Simulation summary

Formula, Symmetry, Case, Functional, Remark, Result, lab value
SnC, P63mc, "neutral Cu interstitial, 32-atom cell, C-rich", PET-OMAD-S (machine-learned potential), -, E_form 2.14 eV, -
InGaSe2, P-3m1, "ultrathin sheet, number of layers: 2", PET-OMat-S+D3(BJ) (machine-learned potential), -, cleaving energy 0.33 J/m^2, -
WMoSi4, C2/m, "(100) surface plane, 15.6 Å thick layer", DFT-PBE, doubtful: it includes the strain energy of another functional's geometry, surface energy γ 2.48 J/m^2, -
Ge7Si3, R3m, -, DFT-PBE, -, unit cell dimension a 4.013 angstrom; unit cell dimension c 49.08 angstrom, -
SnPbS2, P4/mmm, "(110) surface plane, 11.7 Å thick layer", DFT-PBEsol, -, electron affinity 3.29 eV, -
GaAl4As5, Imm2, "(100) surface plane, 8.1 Å thick layer", RPBE, -, valence band maximum below the vacuum level 5.12 eV, -
Ga2AlAs3, P3m1, -, DFT-HSE06, -, computed minimum direct band gap 1.357 eV, -
NiFe, R-3m, "(11-20) surface, 4.9 Å film", DFT-PBE, -, net spin moment 1.74 μB/atom, -
InGaB6N4P4, Cm, -, DFT-r2SCAN, -, average volume per atom 11.7 Å³ per atom, -
ZnCdGeSiO6, Pc, -, DFT-PBEsol, -, heat of formation -1.75 eV/atom, -
1T-TiSe2, P-3m1, "Cu_i⁰, -3.6% biaxial (0001) strain, 27-atom supercell, Ti-rich conditions", MACE-MPA-0 (machine-learned potential), doubtful: it includes the strain energy of another functional's geometry, E_form 0.24 eV, -
ZrNi, -, "(001) slab, thickness ≈ 8 Å", DFT-PBE, -, average DOS within approximately ±0.2 eV of the Fermi level 0.966 states/eV per atom, -
2H-MoS2, P63/mmc, "W_Mo, 1-in-8 doping, with +0.75% equibiaxial strain parallel to (0001)", PET-OMat-S+D3(BJ) (machine-learned potential), -, energy of substitution 0.18 eV, -
CaFe2PAs, I4mm, -, DFT (LDA), -, average DOS within approximately ±0.2 eV of the Fermi level 0.462 states/eV per atom, -
In2PN, P-4m2, "As_P, 1 of 8 replaced", HSE03, -, computed E_gap (HOMO-LUMO) 0.000 eV, -
half-Heusler ZrCoBi, -, "Fe_Co, doped with 25% iron", DFT-PBEsol, -, computed widest DOS gap near the Fermi level EF 0.247 eV; computed E_gap (HOMO-LUMO) 0.000 eV, -
wurtzite InAs, P63mc, -, DFT-HSE06, -, computed E_gap 0.22 eV, "InAs (wurtzite, P63mc): band gap 0.48 eV (nanostructure, 10 K, polarized photocurrent spectroscopy)"
HfSn2, -, "(0001) slab, around 13 angstroms thick, outermost tin swapped out for lead", DFT-PBE, -, work function Φ 3.92 eV, -
In2AlGaO6, R3, -, DFT-PBEsol, -, computed E_gap 2.25 eV, -
ZnSe, I-4m2, -, PET-OMAD-S+D3(BJ) (machine-learned potential), -, average volume per atom 21.7 Å³ per atom, ZnSe (F-43m): volume 22.55 Å³/atom (diffraction)
gamma′-Cu3Al, -, "(100) surface plane, 8.3 Å thick layer", PET-OMat-S (machine-learned potential), -, surface energy γ 1.38 J/m^2, -
Na2Li, P-3m1, -, DFT-PBEsol, -, (ρλ)_c 14.63 10⁻¹⁶ Ω m²; enthalpy of mixing ΔH_mix with respect to pure Im-3m lithium and Im-3m sodium 41.95 meV atom⁻¹, -
Ni, -, -, DFT-PBE, -, average DOS within approximately ±0.4 eV of the Fermi level 1.536 states/eV per atom; electron spin polarization in an energy window around EF -68.98 %; maximum local spin moment 0.657 Bohr magnetons, "ordered moment 0.62 μB (for Ni, neutron scattering)"
B2 PdCu, Pm-3m, "(110) surface, 18.8 Å film", DFT-PBEsol, -, surface energy γ 1.75 J/m^2, -